GGA-PBEsol gives Al₃Ga₃O₁₂W in R3, No. 146 (at a pressure of 3 GPa) a lattice parameter a of 8.710 Å, a c-axis lattice parameter of 8.148 Å, a theoretical density of 6.197 g cm⁻³, a mean nearest-neighbour (NN) spacing of 1.881 Å, a shortest Al nearest-neighbour distance of 1.842 Å and a d_max from Al to its first coordination shell of 2.017 Å. PET-OMat-S (machine-learned potential) predicts that Co₆Ni₅Rh in P3m1, No. 156 has a formation enthalpy of 0.03 eV per atom. GW (G0W0 from PBEsol) gives Sc2BiO4Cl in P4/mmm a theoretical band gap of 3.97 eV. RPBE predicts that C₂NbSi in P4̄m2, No. 115 has a formation enthalpy of 0.20 eV per atom. GGA-PBEsol predicts that HfZr2Nb2N5 in Immm (+3% biaxial strain in the (001) plane) has a cell volume per atom of 11.6 Å³/atom. GGA-PBE predicts that a sheet of CdTiCl6 (+0.8% biaxial strain in its plane) has a theoretical direct band gap of 2.096 eV. GGA-PBEsol predicts that CaMn₂O₅Sr in Pmmm, No. 47 has a cell volume per atom of 11.8 Å³/atom. SevenNet-0 (machine-learned potential) predicts that Cu₅Ni₄Sn₃ in P3m1, No. 156 has a formation enthalpy of -0.06 eV per atom. In experiments on Si3N4 (P63/m), the volume is 10.39 Å³/atom (150 K, diffraction). MS2 predicts that β-Si3N4 in P63/m (started as P63/m) has a cell volume per atom of 10.4 Å³/atom. PET-MAD-S 1.6 (machine-learned potential) gives CaZrSb2Si2 in Imm2 a formation enthalpy of -0.21 eV per atom. GGA-PBE predicts that Al₂NP in R3m, No. 160 (remark: without LO-TO splitting) has a highest phonon wavenumber at q = 0 (without LO–TO splitting) of 631 cm-1. PET-OMat-S (machine-learned potential) predicts that MoTi in Cmmm, No. 65 has a bulk modulus K of 171 GPa. In experiments on NTi (Fm-3m), a = 4.23 Å and the density is 5.4 g/cm³ (face-centred cubic, 298 K). GGA-PBEsol predicts that rock-salt NTi has a lattice parameter a of 4.206 Å, a theoretical density of 5.523 g cm⁻³ and a mean nearest-neighbour (NN) spacing of 2.103 Å. PBE+D3 predicts that As₄GeRb₂Zn₃ in C222, No. 21 (biaxially strained by +2% in the (001) plane) (remark: doubtful) has a density of electronic states g(E) within roughly 0.2 eV on either side of the Fermi level of 0.113 states/eV per atom. GGA-PBEsol predicts that CuNiV in Imm2, No. 44 (+3% [001] uniaxial strain) has a total density of states (TDOS) at EF of 0.696 states/eV per atom, a ⟨vF⟩ of 3.344 10⁵ m/s, an E(ε) − E(0) of 7.407 meV atom⁻¹ and a σ_uniaxial (tensile > 0) of 6.640 GPa. PET-MAD-S 1.6 (machine-learned potential) gives AgCuIn4 in I422 (+3% uniaxial strain along [001], other dimensions held) an E(ε) − E(0) of 4.807 meV atom⁻¹ and a σ_uniaxial (tensile > 0) of 2.350 GPa. GGA-PBEsol predicts that Ga₂Li in P6/mmm, No. 191 has a theoretical density of 4.807 g cm⁻³, a c-axis lattice parameter of 3.101 Å and a mean distance d_avg of the 12 nearest atoms from the Li site of 2.946 Å. GW (G0W0 from PBE) gives InN₃Sc₂ in P3̄m1, No. 164 ([0001] axis strained by +2%, remaining dimensions unchanged) a theoretical band gap of 1.92 eV. GGA-PBE predicts that AlO₃Sc in R3c, No. 161 (remark: doubtful) has a conduction-band effective mass of 2.83 m₀. GGA-PBE gives GeN₄Sn₂ in P2₁/m, No. 11 (biaxially strained by +3% in the (001) plane) an E(ε) − E(0) of 15.54 meV atom⁻¹ and a mean in-plane stress σ∥ (positive = tensile) of 5.329 GPa. Experimentally, CdGa2O4 (Fd-3m) has a band gap of 3.5 eV (powder, diffuse reflectance). HSE06@PBE gives CdGa₂O₄ in I4̄, No. 82 a theoretical band gap of 3.44 eV. revPBE+D3(BJ) gives As₂Ga₃Sb in Imm2, No. 44 (biaxially strained by -3% in the (100) plane) a lowest q = 0 optical phonon frequency ν_opt (minus sign if imaginary) of 52.54 cm-1. r2SCAN+D3(BJ) predicts that Hg₂O₄S in P2/c, No. 13 (biaxially strained by -1% in the (001) plane) has a conduction-band effective mass of 0.39 m₀. GGA-PBEsol predicts that CdS₂Zn in P4̄m2, No. 115 has a cell volume per atom of 21.9 Å³/atom. r²SCAN predicts that rhombohedral AlBiO₃ (biaxially strained by -1.5% in the (0001) plane) has a strain component in the direction normal to (0001) of 0.562 %. When unstrained SiC (cubic, F-43m) is measured, the smallest direct gap is 6.0 eV (300 K). GFN1-xTB (tight binding) predicts that 3C-SiC in F-43m (-2% biaxial strain in the (111) plane) has a theoretical direct band gap of 3.755 eV. GGA-PBE predicts that a sheet of MoSSe (-0.8% uniaxial strain in its plane, at right angles to a shortest lattice vector) (remark: doubtful) has a conduction band minimum below the vacuum level of 4.44 eV. r²SCAN predicts that Zr2SiGe in Pmmm has a cell volume per atom of 18.8 Å³/atom. rev-vdW-DF2 predicts that CoSbO3 in P4mm (-0.8% biaxial strain in the (001) plane) has a largest atomic spin magnetic moment of 2.518 μ_B, an E(ε) − E(0) of 1.276 meV atom⁻¹ and a mean in-plane stress σ∥ (positive = tensile) of -1.850 GPa. revPBE predicts that MoRu9 in P-6m2 has a density of electronic states g(E) within roughly 0.2 eV on either side of the Fermi level of 0.865 states/eV per atom. GGA-PBEsol gives Eu2CoAg in P4/mmm (remark: doubtful) a theoretical density of 8.933 g cm⁻³, a mean nearest-neighbour (NN) spacing of 2.996 Å, a lattice parameter a of 3.424 Å, a c-axis lattice parameter of 7.463 Å and a mean distance d_avg of the 13 nearest atoms from the Eu site of 3.192 Å. GW (G0W0 from PBEsol) predicts that GaInSe₂ in R3m, No. 160 has a theoretical direct band gap of 1.050 eV.